Calculated properties

* TiMnF6 (Fm-3m): MS-B86bl maximum site-projected spin moment 4.626 μ_B
* MgAs2 (I4122): AM05 (remark: doubtful: it includes the strain energy of another functional's geometry) formation energy -0.29 eV/atom
* CuYOSe (P4/nmm), under 5 GPa pressure: r2SCAN lowest Γ-point phonon frequency excluding acoustic modes (imaginary reported as negative) 72.32 cm⁻¹, average electronic part of the relative permittivity 7.057, long-wavelength index of refraction (isotropic average) 2.657, birefringence (n_e − n_o) -0.193
* KBr2 (C2/m), under biaxial strain of +4.5% in the (100) plane: WC calculated lowest direct bandgap 2.177 eV
* AgCuMgSiTe4 (I-4): PBEsol (remark: without LO-TO splitting) maximum zone-center phonon frequency (no LO-TO splitting) 346 cm⁻¹
* Zn4Se2STe (I-42m): r2SCAN directional harmonic mean hole mass ⟨1/m_h*⟩⁻¹ 0.335 m0, largest normal-mode wavenumber at the simulation cell's Brillouin-zone center 291.5 cm⁻¹, enthalpy of mixing ΔH_mix from the I-42m end members Zn4Se3Te and Zn4S3Te -2.245 meV per atom
* VB3 (C2/m): PET-OMat-S (machine-learned potential) lowest Γ-point phonon frequency excluding acoustic modes (imaginary reported as negative) 316.0 cm⁻¹
* ZrAl2MgO6 (P-3m1): r2SCAN calculated band gap 2.12 eV
* NiPt4Co (P4/mmm), uniaxial [100] strain of +1.5%: LDA magnetization M 0.60 μ_B/atom
* NiTi2Si2 (P4/mbm): r2SCAN bulk resistivity at room temperature 48.9 μΩ cm
* ScInN2 (R-3m), +1.6% biaxial strain in the (0001) plane: PBEsol atomic volume 12.1 Å3/atom
* Al3InP3As (P3m1): LDA (remark: without LO-TO splitting) maximum zone-center phonon frequency (no LO-TO splitting) 455 cm⁻¹
* ordered Ga0.5Al0.5N (R3m), under biaxial strain of +2.4% in the (0001) plane: DD-r2SCANH calculated band gap 4.19 eV
* PbO (Pnma), under 3 GPa pressure: rVV10 calculated lowest direct bandgap 1.456 eV [experiment: PbO (P4/nmm) at ambient pressure: smallest direct gap = 2.84 eV (300 K, optical absorption)]
* Mg2NiPd (Fm-3m): SCAN+rVV10 calculated band gap 0.00 eV
* RuTi5 (Cmmm), uniaxial [100] strain of +3%: PBEsol lowest Γ-point phonon frequency excluding acoustic modes (imaginary reported as negative) 105.0 cm⁻¹
* MgCaSrAsP (Cmc21): PBEsol CBM effective mass 0.32 m0
* LiCsTe (P4/nmm): PBEsol directional harmonic mean hole mass ⟨1/m_h*⟩⁻¹ 0.702 m0, G_H 9.75 GPa, Young's modulus (Voigt–Reuss–Hill average) 24.66 GPa, second-order elastic constant C11 33.88 GPa, second-order elastic constant C12 8.11 GPa
* PbAg2BeTe4 (I-42m): r2SCAN+rVV10 calculated band gap 0.00 eV
* Mg3CuNi2 (P-3m1): r2SCAN formation energy -0.06 eV/atom
* rhombohedral FeLaO3 (R-3c), uniaxial [0001] strain of -3%: LDA magnetization M 0.77 μ_B/atom [experiment: unstrained FeLaO3 (orthorhombic perovskite, Pnma): saturation moment per atom = 0.0088 μB (single crystal, in a saturating field, weak ferromagnetic moment of canted antiferromagnet, bulk)]
* CrTi4 (I4/m): HSE12s lowest Γ-point phonon frequency excluding acoustic modes (imaginary reported as negative) 101.6 cm⁻¹
* Ga2Cu2Se3S (C2): r2SCAN atomic volume 21.0 Å3/atom
* CaCu4As2 (R-3m): HISS calculated band gap 0.00 eV